Calculated properties

r²SCAN predicts that InIr7 (Fm-3m) (remark: doubtful) has a density of states within about 0.2 eV of the Fermi energy of 0.710 states/eV per atom. TM predicts that Pd4Co (I4/m) (spins ferromagnetic) has a density of states within about 0.4 eV of the Fermi energy of 1.108 states/eV per atom, a near-E_F spin polarization of -34.54 % and a largest atomic spin magnetic moment of 2.164 Bohr magnetons. PBEsol+DMFT predicts that Al6Ga2Mn (P-62m) has a largest paramagnetic-state d-shell local moment at long times of 0.275 Bohr magnetons, a maximum instantaneous local moment of a d shell of 1.845 Bohr magnetons and a m*/m_band of 1.134. r²SCAN predicts that Pt2CoTi3Si3 (P3m1) (+2% biaxial strain in the (0001) plane, other dimensions held) (remark: doubtful) has an E_strain of 12.67 meV per atom. PBEsol gives B2 TiRu (Pm-3m) (+4.5% shear strain between [110] and [001]) a density of states within about 0.2 eV of the Fermi energy of 0.254 states/eV per atom, an average Fermi velocity of 7.279 10⁵ m/s, an E_strain of 8.171 meV per atom and a τ_shear of 4.154 GPa. PET-OMat-S (machine-learned potential) gives Ag2Ni5 (I4/mmm) an elastic modulus C44 of 71.96 GPa, a Poisson's ratio (Voigt–Reuss–Hill average) of 0.360, a polycrystalline P-wave velocity of 4.743 km/s, a speed of sound (shear waves, polycrystal) of 2.220 km/s and an elastic Debye temperature θ_D of 318.8 K. SevenNet-0 (machine-learned potential) gives Cu6Rh2Mn (C2/m) a Hill-averaged shear modulus G_H of 38.66 GPa, a VRH-averaged elastic modulus E of 105.9 GPa, a Poisson's ratio (Voigt–Reuss–Hill average) of 0.370, a polycrystalline P-wave velocity of 4.469 km/s, a speed of sound (shear waves, polycrystal) of 2.032 km/s and an elastic Debye temperature θ_D of 292.7 K. PET-OMAD-S (machine-learned potential) gives Cd5S4Se (R3m) (+1% biaxial strain in the (0001) plane, other dimensions held) an E_strain of 2.061 meV per atom and a mean in-plane stress (negative in compression) of 1.275 GPa. PET-MAD-S 1.6 (machine-learned potential) gives LiMgRbTe2 (I-4m2) a min. optical phonon freq. at Γ (imag. as negative) of 50.56 cm⁻¹. rVV10 predicts that C14H12Cl6Si2 (P-1) (remark: doubtful: the cell isn't fully relaxed) has a calculated direct gap E_g,dir of 3.936 eV. When Zr (P63/mmc) is measured, the volume is 23.28 Å³/atom (diffraction). WC gives α-Zr (P6_3/mmc) a volume of 22.4 Å³ per atom. optB86b-vdW gives AlNi12Si3 (P4/mmm) a density of states within about 0.4 eV of the Fermi energy of 0.798 states/eV per atom. LDA gives TiGe (Cmmm) (remark: without LO-TO splitting) a maximum zone-center phonon frequency (no LO-TO splitting) of 299 cm⁻¹. r²SCAN gives BaCu2O2 (I41/amd) (+3% biaxial strain in the (110) plane) an E_strain of 8.941 meV per atom and a mean in-plane stress (negative in compression) of 2.898 GPa. In experiments on Mg2GeO4 (spinel, Fd-3m), the optical gap is 5.1 eV (film, spectroscopic ellipsometry). DD-RSH-CAM gives Mg2GeO4 (Fd-3m) (at 7.5 GPa) a calculated E_g of 7.62 eV. r²SCAN predicts that Pb2Co2FeMn (Pmc2_1) has a density of states within about 0.4 eV of the Fermi energy of 0.582 states/eV per atom, a near-E_F spin polarization of -36.10 % and a largest atomic spin magnetic moment of 3.702 Bohr magnetons. TASK gives HgCdBeSe3 (Cm) a calculated E_g of 1.72 eV. HSE06 predicts that IrSbP (P2_1/c) (+1.6% biaxial strain in the (001) plane) (remark: doubtful) has an orientationally averaged effective hole mass (harmonic average) of 0.304 m_e. MS-PBEl gives AuPt2Sr6 (P-31m) (+1.2% biaxial strain in the (0001) plane) an E_strain of 1.434 meV per atom and a mean in-plane stress (negative in compression) of 0.502 GPa. HSE06 predicts that CaRhO6Br (P312) (-2.4% biaxial strain in the (0001) plane) has an a-axis length of 4.891 Å, a lattice parameter c of 5.139 Å, a mass per unit volume of 4.973 g/cm³, a shortest bond length from Ca to its first coordination sphere of 2.348 Å, a distance from Ca to its farthest first-shell neighbor of 2.348 Å and a lattice strain perpendicular to the (0001) planes of 2.111 %. PBEsol gives PdCoFe2 (Cmmm) a density of states within about 0.2 eV of the Fermi energy of 0.728 states/eV per atom, a near-E_F spin polarization of -57.83 % and a largest atomic spin magnetic moment of 2.805 Bohr magnetons. HSE06 predicts that FeBaSbO6 (P312) (spins ferromagnetic) has a calculated E_g of 2.51 eV. HSEsol gives CuNi3 (Pmm2) a calculated E_g of 0.00 eV. r2SCAN+D3(BJ) predicts that AlGaSe3 (Cmc2_1) (+1.2% biaxial strain in the (010) plane) has an a-axis length of 3.824 Å, a unit-cell parameter b of 19.34 Å, a lattice parameter c of 6.252 Å, a mass per unit volume of 4.793 g/cm³, an average nearest-neighbour interatomic distance of 2.424 Å and a shortest bond length from Al to its first coordination sphere of 2.521 Å.